Task: estimate the DFT (r2SCAN) result for Ti3SiO (space group No. 63).
Answer: volume 13.0 Å³ per atom

Q: What does DFT (LDA) give for C3S8 (space group No. 2)?
A: The volume is 18.3 Å³ per atom.
Experiment gives it a volume of 20.98 Å³/atom (diffraction).

Q: What does HSE06+D3(BJ) give for C16H22Br6F2N2Sn (space group No. 2) (remark: doubtful: the cell isn't fully relaxed)?
A: The volume is 12.3 Å³ per atom.
In the lab, C16H22Br6F2N2Sn (P-1) shows a volume of 12.91 Å³/atom (296 K, diffraction).

Q: What does MACE-MPA-0 (machine-learned potential) give for Pd8Cu (space group I4/mmm)?
A: The volume is 15.2 Å³ per atom.

Q: What does hybrid DFT (HSE06) give for Ti6IrBi (space group Pm-3)?
A: The volume is 16.8 Å³ per atom.

Task: estimate the DFT (r2SCAN) result for Sc3AlN4 (space group P2/m) (+1.5% biaxial strain in the (100) plane).
Answer: volume 11.0 Å³ per atom

Q: What does rev-vdW-DF2 give for Hf2Sn2SSe7 (space group No. 156)?
A: The volume is 25.3 Å³ per atom.

Task: estimate the DFT (r2SCAN) result for MgHg4S3Se2 (space group No. 160).
Answer: volume 26.7 Å³ per atom

Task: estimate the hybrid DFT (HSE06) result for AgCu3Al3 (space group No. 107).
Answer: volume 14.0 Å³ per atom

Task: estimate the HSE06+D3 result for ZrSnTe4 (space group No. 36) (+0.75% strain applied along the [010] axis).
Answer: volume 32.1 Å³ per atom

Q: What does N12 give for antiperovskite Ba3SnO (6 GPa)?
A: The volume is 28.1 Å³ per atom.
When Ba3SnO (Pm-3m) at ambient pressure is measured, the volume is 32.34 Å³/atom (diffraction).

Q: What does DFT-PBEsol give for Ta2Pt3 (space group No. 63)?
A: The volume is 15.9 Å³ per atom.

Task: estimate the SevenNet-0 (machine-learned potential) result for NaEuAg2Cu2Ge4 (space group No. 21).
Answer: volume 19.6 Å³ per atom

Task: estimate the optPBE-vdW result for kesterite Cu2ZnGeTe4 (+1.5% strain applied along the [001] axis).
Answer: volume 28.7 Å³ per atom

Task: estimate the DFT-PBEsol result for Rb2LaBiS4 (space group No. 10).
Answer: volume 28.9 Å³ per atom

Q: What does DFT (LDA) give for Ni2SSe2 (space group R-3m) (at 6 GPa)?
A: The volume is 14.5 Å³ per atom.